First-principles data

formula & symmetry & case & theory & remark & result & experiment \\
\hline
Co$_4$AsP$_3$SeS$_3$ & R3 & - & r²SCAN & - & m$_e$* 3.32 m_0 & - \\
HfS$_3$ & P2$_1$/m & uniaxially strained by +4.5% along [010] & DFT-LDA & - & lowest optical phonon frequency at Γ (imaginary shown as negative) 71.32 1/cm & - \\
Au$_5$Lu & F-43m & - & r²SCAN & - & formation energy -0.4 eV atom⁻¹ & - \\
ZrTi2Ru & P4/mmm & - & r²SCAN+rVV10 & - & formation energy -0.4 eV atom⁻¹ & - \\
Ni$_2$NbSi$_2$ & Fmmm & - & HISS & - & mean atomic volume 12 Å3/atom & - \\
SnSrSSe & Pmm2 & - & r²SCAN & doubtful & direction-averaged hole mass m$_h$ (harmonic mean) 0.141 m_0 & - \\
FeTe & P6$_3$/mmc & - & PBEsol+SOC & - & average DOS within approximately ±0.4 eV of the Fermi level 1.097 states/eV per atom; highest spin moment of any atom 2.340 Bohr magnetons; largest orbital moment magnitude on any atom 0.077 Bohr magnetons & FeTe (P4/nmm): ordered moment 2 μB (for Fe, approximate, slightly off-stoichiometric) \\
CuInSiS4 & I-4 & -1% biaxial strain in the (001) plane & TASK & - & calculated band-gap energy 2.4 eV & - \\
MoZr$_5$ & C2/m & - & BEEF-vdW & - & average DOS within approximately ±0.2 eV of the Fermi level 1.362 states/eV per atom & - \\
ZnCd$_3$S$_2$Se$_2$ & R3m & - & r²SCAN & - & mean atomic volume 26 Å3/atom & - \\
Ga$_4$Ba & I4/mmm & - & r²SCAN & - & mean atomic volume 22 Å3/atom & volume 22.48 Å³/atom (diffraction) \\
MgSbO2F & P21/m & -1% uniaxial strain along [001] & rVV10 & - & energy difference ΔE with respect to the unstrained lattice 0.296 meV atom⁻¹; uniaxial stress σ (positive in tension) -0.715 GPa & - \\
Ag$_3$V$_2$ & I4/mmm & - & GGA-PBEsol & without LO-TO splitting & maximum zone-center phonon frequency (no LO-TO splitting) 237 1/cm & - \\
Y$_6$As$_2$PSb$_3$ & C2/m & - & GGA-PBEsol & - & formation energy -1.4 eV atom⁻¹ & - \\
β-BeO & - & (110) plane strained biaxially by +3% & r²SCAN & - & static k value 7 & unstrained BeO (P63mc): static permittivity 6.9 (ceramic, at 1 MHz) \\
WNi$_3$B$_4$ & Cm & - & PET-OMat-S (machine-learned potential) & - & formation energy -0.2 eV atom⁻¹ & - \\